r²SCAN+U run on CuBO₃ (#167) finished: bulk modulus B = 181 GPa
DFT (r2SCAN) run on CsFeSiO₄ (#5) finished: theoretical energy gap = 2.28 eV
r²SCAN+rVV10 run on YAl₃Se₆ (#162) finished: magnetic moment per atom = 0.00 Bohr magnetons per atom
DFT (r2SCAN) run on SrSc₂TiS₆ (#19) finished: ΔH_f = -2.04 eV per atom
DFT (r2SCAN) run on NaMoRe₂O₆ (#2) finished: D_calc = 7.62 g/cm^3, E_compound − E_competing phases = 57 meV atom⁻¹, E_coh = 5.67 eV per atom
DFT (r2SCAN) run on Ta₃Ni₄Sn₄(1 0 0) surface (#121), without spin polarization finished: surface energy σ = 1.77 J/m²
DFT (r2SCAN) run on K6MnGa3O8(OH)4F2 (P1) finished: magnetic moment per atom = 0.00 Bohr magnetons per atom
r²SCAN+U run on CoPd2ZrO6 (P1) (remark: the magnetic order is undecided) finished: maximum local magnetic moment = 2.62 μ_B, net magnetization = 0.21 T, absolute value of the spin polarization at E_F = 56 %, min(E_non-FM) − E_FM = 2 meV per magnetic atom
DFT (r2SCAN) run on Ti₅VCrBi (#25) finished: D_calc = 6.61 g/cm^3, E_compound − E_competing phases = 88 meV atom⁻¹, E_coh = 4.25 eV per atom, Fermi-level density of states = 0.81 per eV per atom
r²SCAN+U run on wurtzite manganous oxide finished: ΔH_f = -1.97 eV per atom [expt.: MnO (manganosite, Fm-3m): formation enthalpy -92 kcal/mol (298 K)]
DFT (r2SCAN) run on La₃Au₅Si₂ (#123) finished: ΔH_f = -0.64 eV per atom
DFT (PBEsol) run on ZrTaCo₂(1 0 0) surface (#11), without spin polarization finished: surface energy σ = 2.24 J/m²
diffusion Monte Carlo on cohesion (with LDA's fixed nodes, against r²SCAN) run on Cs₂BaTe₂O₈ (#8) finished: cohesive energy correction ΔE_coh from diffusion quantum Monte Carlo = -0.20 eV per atom
r²SCAN+U run on K2CoO3 (Cmcm) finished: shear modulus = 18 GPa, Young's modulus E = 48 GPa
DFT (r2SCAN) run on Mn₃IrAl₂ (#38) finished: magnetic moment per atom = 0.00 Bohr magnetons per atom
DFT (r2SCAN) run on Mn₃Fe₄Pd (#99) finished: D_calc = 7.73 g/cm^3, E_compound − E_competing phases = 125 meV atom⁻¹, E_coh = 4.07 eV per atom, Fermi-level density of states = 0.56 per eV per atom
r²SCAN+U run on HfV₂O₅ (#9) finished: maximum local magnetic moment = 1.50 μ_B, net magnetization = 0.11 T, min(E_non-FM) − E_FM = -8 meV per magnetic atom
DFT (r2SCAN) run on CaMnTiN₃ (#62) finished: D_calc = 4.43 g/cm^3, E_compound − E_competing phases = -9 meV atom⁻¹, E_coh = 5.36 eV per atom
r²SCAN+U+rVV10 run on Bi₂FeO₅ (#4) finished: average volume per atom = 13.2 Å3/atom
DFT (r2SCAN) run on ZrGe₃ (#139) finished: average volume per atom = 19.4 Å3/atom
DFT (r2SCAN) run on TcMn₂B (#63) finished: D_calc = 8.22 g/cm^3, E_coh = 5.01 eV per atom, Fermi-level density of states = 0.301 per eV per atom
HSE06, with r²SCAN's spin-orbit correction run on MgCd₂Ge₃P₆ (#122), light: 520, lifetime: 1, gap: HSE06, bands: semilocal finished: theoretical cell absorber E_g = 2.01 eV
r²SCAN+U run on K2Mn7Fe4O20(OH)2 (C2/m), (203) surface finished: surface energy σ = 1.00 J/m²
hybrid DFT (HSE06) run on CrCl₂ (chromium dichloride) (#88) finished: theoretical E_g^dir = 3.47 eV
DFT (r2SCAN) run on Sc₂NbO₅ (#2) finished: ΔH_f = -3.43 eV per atom
DFT (r2SCAN) run on SrMgH4 (Cmc21) finished: magnetic moment per atom = 0.00 Bohr magnetons per atom
hybrid DFT (HSE06) run on InGaS3 (Cc) finished: theoretical E_g^dir = 2.38 eV [expt.: InGaS3 (P61): band gap 2.73 eV (imaging spectroscopic ellipsometry)]
r²SCAN+U run on β-calcium chromite finished: shear modulus = 115 GPa, Young's modulus E = 288 GPa
DFT (r2SCAN) run on Fe₄Rh₃Pd(0 0 1) surface (#123) finished: surface energy σ = 1.97 J/m²
DFT (r2SCAN) run on Re₄Os₅B (#187) finished: magnetic moment per atom = 0.00 Bohr magnetons per atom
DFT (r2SCAN) run on HfVF₆ (#148) finished: shear modulus = 17 GPa, Young's modulus E = 28 GPa
DFT (r2SCAN) run on Ni3Ge2 (P-6m2), no spin finished: D_calc = 8.37 g/cm^3, E_coh = 4.57 eV per atom, Fermi-level density of states = 0.434 per eV per atom